Computed values

lanthanum yttrium lutetium oxide (La2YLuO6) (P3m1)
functional: CHGNet 0.3.0 (machine-learned potential)
V/N: 14.9 Å^3/atom

Cd2SSe (P-4m2)
functional: PBE
V/N: 28.0 Å^3/atom

gallium telluride (GaTe), isolated sheet, in-plane strain: +2%, biaxial
functional: r²SCAN+rVV10
remark: doubtful
conduction-band effective mass: 0.28 mₑ

Nb2CIn MAX phase (P63/mmc)
functional: SevenNet-0 (machine-learned potential)
formation energy from the elements: -0.46 eV atom⁻¹

manganese nickel germanide (MnNi2Ge2) (Cmcm), -1% (100) biaxial strain
functional: PBE
remark: doubtful
calculated band gap Eg: 0.00 eV

ordered Mg0.375Cd0.125Zn0.5O (Pm), -2% axial strain in the [001] direction
functional: PBE+D4
calculated band gap Eg: 0.89 eV

Ti2Ag (I4/mmm)
functional: EAM (force field)
V/N: 17.9 Å^3/atom

samarium zinc silicide (SmZnSi) (P4/nmm)
functional: MACE-MPA-0 (machine-learned potential)
lowest zone-center optical phonon frequency (negative if imaginary): 86.84 cm-1

α-PbO2-type SnO2 (Pbcn), -1% (010) biaxial strain
functional: PBEsol
longest O–neighbour distance in the first coordination sphere: 2.116 Å
out-of-plane strain normal to (010): 1.026 %

Zn6S3SeTe2 (P3m1), +1.6% (0001) biaxial strain
functional: HSE06@PBE
calculated lowest direct band-gap energy E_dir: 1.297 eV

tin molybdenum sulfide (SnMoS4) (Imma), at 0.5 GPa
functional: PBEsol
DOS within ~0.4 eV of EF: 0.487 states/eV per atom

ordered CsInBr1.5Cl1.5 (Fmm2)
functional: HSE06@PBE
calculated band gap Eg: 1.39 eV

Mn2Fe3 intermetallic (C2/m)
functional: MEAM (force field)
V/N: 12.0 Å^3/atom

MnCoPtNi intermetallic (Pmmm)
functional: WC
total magnetic moment per atom: 1.10 μ_B/atom

FeI2, sheet, +2% biaxial strain in its plane
functional: PBE
remark: not the ground state
total magnetic moment per atom: 1.33 μ_B/atom

delta-WN (P-6m2), -1% (11-20) biaxial strain
functional: SCAN
calculated band gap Eg: 0.00 eV

Al2Co intermetallic (P4/mmm)
functional: MACE-MPA-0 (machine-learned potential)
V/N: 14.7 Å^3/atom

PtAuIn4 intermetallic (R-3m), +0.75% (0001) biaxial strain
functional: PBEsol
cell parameter a: 4.590 Å
lattice parameter c: 22.18 Å
mass density: 10.48 g/cm^3
average distance from each atom to its closest neighbor: 2.760 Å
shortest bond length from Pt to its first coordination sphere: 2.725 Å
longest Pt–neighbour distance in the first coordination sphere: 2.781 Å

Zr3CN (R3c)
functional: LDA
DOS within ~0.2 eV of EF: 0.751 states/eV per atom
Voigt–Reuss–Hill shear modulus: 102.4 GPa
Young's modulus E in the Hill approximation: 263.7 GPa
elastic stiffness constant C11: 338.4 GPa
elastic stiffness constant C12: 157.6 GPa
elastic stiffness constant C13: 126.9 GPa

hafnium titanium nitride (HfTi6N7) (C2/m), -0.8% axial strain in the [001] direction
functional: PBE
DOS within ~0.4 eV of EF: 0.411 states/eV per atom
ΔE vs. the undeformed cell: 0.840 meV atom⁻¹
uniaxial stress (+ tensile, − compressive): -3.149 GPa

indium aluminum selenide (InAlSe3) (P63/mmc)
functional: r²SCAN
remark: doubtful: it includes the strain energy of another functional's geometry
formation energy from the elements: -0.72 eV atom⁻¹

ordered GeS0.5Se1.5 (C2), -0.8% axial strain in the [001] direction
functional: PET-MAD-S 1.6 (machine-learned potential)
remark: without LO-TO splitting
ω_max(Γ): 358 cm-1

ordered Ge0.75Si0.25 (P3m1), uniaxial [0001] strain of -1.5%, laterally clamped
functional: PBEsol
remark: without LO-TO splitting
ω_max(Γ): 400 cm-1

L12 TaIr3
functional: LDA
V/N: 14.3 Å^3/atom
lab value: volume 14.67 Å³/atom (diffraction)